DFT results

formula; space group; system; theory; result; measured
BaTiO3; Amm2; -; an independent-particle absorption spectrum (r2SCAN, shifted to HSE06's gap); "calculated energy of the absorption threshold above the fundamental gap 0.48 eV; birefringence at 589 nm 0.080; RI at 589 nm 2.28"; size of the birefringence = 0.115 (orthorhombic, single crystal, 273 K, n_a - n_b, orthorhombic axes, a polar), refractive index = 2.395 (orthorhombic, at 589 nm, least principal value)
MgZn3S4; P-43m; -; an independent-particle absorption spectrum (r2SCAN, shifted to HSE06's gap); "calculated energy of the absorption threshold above the fundamental gap 0.02 eV; birefringence at 589 nm 0.000; RI at 589 nm 2.28"; -
magnesium phosphide (MgP₄); P2₁/c, No. 14; gap: HSE06, wavelength: 589, thickness: 500; an independent-particle absorption spectrum (r2SCAN, shifted to HSE06's gap); "calculated energy of the absorption threshold above the fundamental gap 0.68 eV; RI at 589 nm 3.39; birefringence at 589 nm 0.373"; -
Sr₃GeO₅; P4/ncc, No. 130; -; an independent-particle absorption spectrum (r2SCAN, shifted to HSE06's gap); "calculated energy of the absorption threshold above the fundamental gap 0.13 eV; birefringence at 589 nm 0.012; RI at 589 nm 1.79"; -
indium gallium aluminum oxide (InGa₂AlO₆); C2/c, No. 15; -; an independent-particle absorption spectrum (r2SCAN, shifted to HSE06's gap); "calculated energy of the absorption threshold above the fundamental gap 0.15 eV; birefringence at 589 nm 0.044; RI at 589 nm 1.87"; -
niningerite (MgS); -; gap: G0W0, wavelength: 589, thickness: 500; an independent-particle absorption spectrum (r2SCAN, shifted to G0W0's gap); "calculated energy of the absorption threshold above the fundamental gap 0.91 eV; RI at 589 nm 2.21; birefringence at 589 nm 0.000"; refractive index = 2.271 (B1, at 589 nm)
stannite Cu2CdSiTe4; I-42m; gap: own, wavelength: 1550, thickness: 500; r²SCAN; "calculated energy of the absorption threshold above the fundamental gap 0.04 eV; calculated Kane parameter Ep for the transition across the lowest direct bandgap 6.31 eV; RI at 1550 nm 3.16; birefringence at 1550 nm 0.104"; -
magnesium zinc telluride (Mg₂ZnTe₃); Cmc2₁, No. 36; -; an independent-particle absorption spectrum (r2SCAN, shifted to HSE06's gap); "calculated energy of the absorption threshold above the fundamental gap 0.03 eV; birefringence at 589 nm 0.029; RI at 589 nm 2.58"; -
strontium yttrium oxide (SrY₂O₄); Pnma, No. 62; gap: HSE06, wavelength: 589, thickness: 500; an independent-particle absorption spectrum (r2SCAN, shifted to HSE06's gap); "calculated energy of the absorption threshold above the fundamental gap 0.65 eV; RI at 589 nm 1.93; birefringence at 589 nm 0.037"; -
gallium aluminum oxide (Ga₂Al₄O₉); P3̄c1, No. 165; -; an independent-particle absorption spectrum (r2SCAN, shifted to HSE06's gap); "calculated energy of the absorption threshold above the fundamental gap 0.09 eV; birefringence at 589 nm 0.018; RI at 589 nm 1.79"; -
Ga₂SeS; P3m1, No. 156; -; an independent-particle absorption spectrum (r2SCAN, shifted to HSE06's gap); "calculated energy of the absorption threshold above the fundamental gap 0.94 eV; birefringence at 589 nm 0.005; RI at 589 nm 2.99"; -
AgCu₆VMo₅O₂₄; P1, No. 1; gap: HSE06, wavelength: 589, thickness: 30; an independent-particle absorption spectrum (r2SCAN+U, shifted to HSE06's gap); "calculated energy of the absorption threshold above the fundamental gap 0.03 eV; RI at 589 nm 2.26; birefringence at 589 nm 0.158"; -
CdAlSbTe; R3m, No. 160; -; an independent-particle absorption spectrum (r2SCAN, shifted to HSE06's gap); "calculated energy of the absorption threshold above the fundamental gap 0.09 eV; birefringence at 589 nm 0.042; RI at 589 nm 3.40"; -
barium lanthanum zinc oxide (BaLa₂ZnO₅); I4/mcm, No. 140; -; an independent-particle absorption spectrum (r2SCAN, shifted to HSE06's gap); "calculated energy of the absorption threshold above the fundamental gap 0.70 eV; birefringence at 589 nm 0.019; RI at 589 nm 2.07"; -
alpha-BaZn2As2; Pnma; -; an independent-particle absorption spectrum (r2SCAN+rVV10, shifted to HSE06's gap); "calculated energy of the absorption threshold above the fundamental gap 0.72 eV; birefringence at 589 nm 0.454; RI at 589 nm 4.18"; -
gadolinium copper sulfide (GdCuS₂); P2₁/c, No. 14; -; an independent-particle absorption spectrum (r2SCAN, shifted to HSE06's gap); "calculated energy of the absorption threshold above the fundamental gap 0.05 eV; birefringence at 589 nm 0.185; RI at 589 nm 3.17"; -
α-Bi₂O₃; -; -; an independent-particle absorption spectrum (r2SCAN, shifted to HSE06's gap); "calculated energy of the absorption threshold above the fundamental gap 0.15 eV; birefringence at 589 nm 0.119; RI at 589 nm 2.44"; refractive index = 2.45 (monoclinic, at 589 nm, only one index listed)
takedaite (Ca₃(BO₃)₂); -; gap: HSE06, wavelength: 589, thickness: 500; an independent-particle absorption spectrum (r2SCAN, shifted to HSE06's gap); "calculated energy of the absorption threshold above the fundamental gap 0.75 eV; RI at 589 nm 1.73; birefringence at 589 nm 0.094"; -
cesium lithium niobium selenide (Cs₂LiNbSe₄); Fddd, No. 70; -; an independent-particle absorption spectrum (r2SCAN+rVV10, shifted to HSE06's gap); "calculated energy of the absorption threshold above the fundamental gap 0.25 eV; birefringence at 589 nm 0.113; RI at 589 nm 2.32"; -
magnesium mercury selenide (Mg₃HgSe₄); P4̄3m, No. 215; gap: HSE06, wavelength: 589, thickness: 500; an independent-particle absorption spectrum (r2SCAN+rVV10, shifted to HSE06's gap); "calculated energy of the absorption threshold above the fundamental gap 0.02 eV; RI at 589 nm 2.51; birefringence at 589 nm 0.000"; -
InSbS₄; P2/m, No. 10; -; an independent-particle absorption spectrum (r2SCAN+rVV10, shifted to HSE06's gap); "calculated energy of the absorption threshold above the fundamental gap 0.48 eV; birefringence at 589 nm 0.229; RI at 589 nm 3.07"; -
3R-MoS₂; R3m, No. 160; -; an independent-particle absorption spectrum (r2SCAN, shifted to HSE06's gap); "calculated energy of the absorption threshold above the fundamental gap 0.73 eV; birefringence at 589 nm 2.007; RI at 589 nm 4.58"; "refractive index = 4.12 (3-layer polytype, at 1520 nm, in the basal plane, s-SNOM imaging of waveguide modes); MoS2 (layered, uniaxial, P63/mmc): size of the birefringence = 1.34 (at 1550 nm, optically negative, spectroscopic ellipsometry)"
manganese indium oxide (Mn₂In₂O₇); Fd3̄m, No. 227; gap: HSE06, wavelength: 589, thickness: 200; an independent-particle absorption spectrum (r2SCAN+U, shifted to HSE06's gap); "calculated energy of the absorption threshold above the fundamental gap 0.59 eV; RI at 589 nm 2.61; birefringence at 589 nm 0.000"; -
Mg₃Te₂Se; Cmc2₁, No. 36; -; an independent-particle absorption spectrum (r2SCAN, shifted to HSE06's gap); "calculated energy of the absorption threshold above the fundamental gap 0.06 eV; birefringence at 589 nm 0.026; RI at 589 nm 2.35"; -
scandium titanium oxide (Sc₂Ti₂O₇); C2/m, No. 12; gap: HSE06, wavelength: 589, thickness: 500; an independent-particle absorption spectrum (r2SCAN, shifted to HSE06's gap); "calculated energy of the absorption threshold above the fundamental gap 0.16 eV; RI at 589 nm 2.03; birefringence at 589 nm 0.073"; -
Ba₃SeO₆; R3̄, No. 148; gap: HSE06, wavelength: 198, thickness: 500; an independent-particle absorption spectrum (r2SCAN, shifted to HSE06's gap); "calculated energy of the absorption threshold above the fundamental gap 0.54 eV; RI at 198 nm 2.32; birefringence at 198 nm 0.076"; -
titanium niobium oxide (TiNb₃O₆); R3̄, No. 148; gap: HSE06, wavelength: 589, thickness: 500; an independent-particle absorption spectrum (r2SCAN, shifted to HSE06's gap); "calculated energy of the absorption threshold above the fundamental gap 0.17 eV; RI at 589 nm 3.53; birefringence at 589 nm 0.398"; -
magnesium cadmium zinc selenide (Mg₂CdZnSe₄); I4̄2m, No. 121; -; an independent-particle absorption spectrum (r2SCAN+rVV10, shifted to G0W0's gap); calculated energy of the absorption threshold above the fundamental gap 0.02 eV; -
rhombohedral perovskite LaAlO₃; -; -; an independent-particle absorption spectrum (r2SCAN, shifted to HSE06's gap); "calculated energy of the absorption threshold above the fundamental gap 0.44 eV; birefringence at 589 nm 0.017; RI at 589 nm 2.05"; refractive index = 2 (at 1240 nm, spectroscopic ellipsometry)
pseudowollastonite-type SrGeO₃; -; -; an independent-particle absorption spectrum (r2SCAN, shifted to HSE06's gap); "calculated energy of the absorption threshold above the fundamental gap 0.25 eV; birefringence at 589 nm 0.076; RI at 589 nm 1.70"; -
BaAl₂Sb₂O₇; R32, No. 155; gap: HSE06, wavelength: 589, thickness: 500; an independent-particle absorption spectrum (r2SCAN, shifted to HSE06's gap); "calculated energy of the absorption threshold above the fundamental gap 0.29 eV; RI at 589 nm 1.85; birefringence at 589 nm 0.101"; -
Cu₂B₂SeS₃; C2, No. 5; gap: HSE06, wavelength: 589, thickness: 500; an independent-particle absorption spectrum (r2SCAN+rVV10, shifted to HSE06's gap); "calculated energy of the absorption threshold above the fundamental gap 0.67 eV; RI at 589 nm 2.90; birefringence at 589 nm 0.088"; -